Computed values

Crystal & Space group & Case & Functional & Remark & Result & experiment \\
\hline
Hf-Ti-Mn-Al compound Hf$_{2}$TiMnAl$_{3}$ & P6mm & +2% uniaxial strain parallel to [11$\bar{2}$0] & DFT-r2SCAN & doubtful & lowest optical phonon at the zone centre (negative if imaginary) 105.3 cm⁻¹ & - \\
PtHfSSe$_{3}$ & P3m1 & - & HSE06+D3 & without LO-TO splitting & top optical phonon 313 cm⁻¹ & - \\
InGaSeS & Pm & - & HLE16 & - & mean electron mass 0.75 electron masses & - \\
cooperite (PtS) & - & -0.8% isotropic strain within the (110) plane & DFT-HSE06 & - & theoretical band gap 1.74 eV & unstrained PtS (P42/mmc): band gap = 1.4 eV (powder, diffuse reflectance) \\
RbNaMgO$_{2}$ (rubidium sodium magnesium oxide) & C2/c & +1.5% isotropic strain within the (001) plane & AM05 & - & volume 16.7 Å³ per atom & - \\
MgHgZn$_{2}$Te$_{4}$ (magnesium mercury zinc telluride) & P$\bar{4}$m2 & - & M11-L & - & mean electron mass 0.19 electron masses & - \\
Na$_{2}$MnSnSTe$_{3}$ & Cm, monoclinic & - & DFT-PBEsol & - & volume 29.8 Å³ per atom & - \\
In$_{2}$GaP$_{3}$ (indium gallium phosphide) & I$\bar{4}$m2 & -1.5% isotropic strain within the (001) plane & DFT-r2SCAN & - & volume 23.4 Å³ per atom & - \\
Hf-W-Pd-Au compound Hf$_{6}$W$_{3}$PdAu$_{2}$ & Cmmm & - & DFT-PBEsol & - & energy of formation -0.31 eV per atom & - \\
PbSnSe$_{2}$ (lead tin selenide) & P4/mmm & -0.8% isotropic strain within the (001) plane & DFT (LDA) & - & energy relative to the unstrained cell 1.925 meV/atom; mean in-plane stress, positive in tension -1.358 GPa & - \\
Sn$_{3}$SiGe$_{4}$ & Cm & under 0.5 GPa pressure & DFT (LDA) & - & volume 25.4 Å³ per atom & - \\
TaW$_{2}$N$_{3}$ (tantalum tungsten nitride) & Cm & - & DFT-PBEsol & - & lowest optical phonon at the zone centre (negative if imaginary) 133.2 cm⁻¹; electron-phonon coupling constant λ 1.060; electrons' mean free path at 300 K 2.893 nm & - \\
Pb2Zn2SSe3 & R3m & - & DFT-r2SCAN & - & mean electron mass 0.74 electron masses & - \\
Rh-Al compound RhAl & P4/mmm & using the AgAl cell parameters & DFT-r2SCAN & - & density of states within about 0.2 eV of the Fermi level 0.590 states/eV per atom; mean Fermi velocity 5.770 10⁵ m/s; Drude plasma energy (mean over directions) 6.526 eV; Drude plasma energy (in the basal plane) 5.652 eV; Drude plasma energy (along c) 7.991 eV; resistivity times mean free path, ρλ (mean over directions) 8.609 10⁻¹⁶ Ω m² & - \\
ScMoSnN (scandium molybdenum tin nitride) & P$\bar{6}$m2 & - & DFT-r2SCAN & - & resistivity at 300 K 34.3 μΩ cm & - \\
rocksalt SrO & Fm$\bar{3}$m & +0.8% isotropic strain within the (001) plane & r2SCAN+D3(BJ)-ATM & without LO-TO splitting & top optical phonon 231 cm⁻¹ & unstrained SrO (Fm-3m): highest zone-centre phonon = 224.2 cm⁻¹ (TO mode) \\